According to rev-vdW-DF2, a nanosheet of Tl2Ti2AsPSe10 (Cm, #8) (layer count 2) has an electron affinity of 5.00 eV.
At the PBEsol level, the (001) facet of NaMgF3 (Pnma, #62) (8.0 Å thick film) shows an electron affinity of 2.16 eV.
At the HSE06@PBE level, the (11-20) facet of InAlN2 (R3m, #160) (6.7 Å thick film) shows an electron affinity of 4.17 eV.
At the PBEsol+D3(BJ) level, the (11-20) surface of CdZnS2 (P3m1) (5.9 Å film) shows an electron affinity of 3.64 eV.
At the rev-vdW-DF2 level, a nanosheet of Sn3GeSe4 (Cm, #8) (1 ML) (remark: doubtful) shows an electron affinity of 3.81 eV.
According to r²SCAN+D3(BJ), a sheet of WSSe (P3m1) (4 layers) (remark: doubtful) has an electron affinity of 3.42 eV.
At the HSEsol level, a nanosheet of Ga6SeS5 (remark: doubtful) shows an electron affinity of 3.18 eV.
According to WC, the (11-20) facet of Y2ScAlO6 (P-6m2, #187) (3.5 Å thick film) has an electron affinity of 2.00 eV.
According to PW91, the (100) facet of BiSbSe3 (Pnma, #62) (17.4 Å thick film) has an electron affinity of 4.44 eV.
According to HSE06, a nanosheet of GeSb2Te4 (R3m, #160) (layer count 2) (remark: doubtful) has an electron affinity of 5.25 eV.
According to PBEsol, the (11-20) facet of Ge2Si (P3m1, #156) (5.9 Å layer with hydrogen surface passivation) has an electron affinity of 3.21 eV.
According to PBEsol, the (110) facet of Ga2AlAs3 (Cmc2_1, #36) (11.8 Å thick film) has an electron affinity of 3.91 eV.
According to LDA, the (11-20) surface of GaAlN2 (P3m1) (7.9 Å film) has an electron affinity of 3.98 eV.
When LiNbO3 (R3c) is measured, the electron affinity is 1.5 eV. According to PBE, the (0001) surface of ilmenite-type LiNbO3 (R-3) (18.9 Å film) has an electron affinity of 2.93 eV.
At the PBEsol level, the (001) facet of Li4NH (I4_1/a, #88) (4.9 Å thick film) shows an electron affinity of 1.42 eV.
As measured, HfO2 (phase not stated) has an electron affinity of 2.5 eV. According to HSE06@PBE, the (100) surface of HfO2 (P42/nmc) (8.9 Å film) has an electron affinity of 1.36 eV.
At the HSE06@PBE level, a nanosheet of Bi2Sb4Se6Te3 shows an electron affinity of 4.62 eV.
At the PBE level, the (11-20) surface of SiGe (P-6m2) (7.8 Å film, hydrogen-capped) shows an electron affinity of 3.25 eV.
At the LDA level, a sheet of NbSe2Br2 (P-1) (2 layers) shows an electron affinity of 4.46 eV.
According to AM05, the (110) facet of VNiSi (F-43m, #216) (7.7 Å thick film) has an electron affinity of 4.52 eV.
At the PBEsol level, the (11-20) facet of In5PAsSb3 (R3m, #160) (4.5 Å thick film) shows an electron affinity of 3.71 eV.
In the lab, the (10-10) surface of GaN (P63mc) shows an electron affinity of 4.06 eV ((10-10) face, scanning tunnelling spectroscopy in vacuum). According to optB88-vdW, the (10-10) facet of wurtzite GaN (5.6 Å thick film) has an electron affinity of 4.06 eV.
At the r2SCAN level, a sheet of ZrNBr shows an electron affinity of 4.38 eV.
At the HSE06@PBE level, a nanosheet of BAs (P3m1, #156) (layer count 4) (remark: doubtful) shows an electron affinity of 4.12 eV.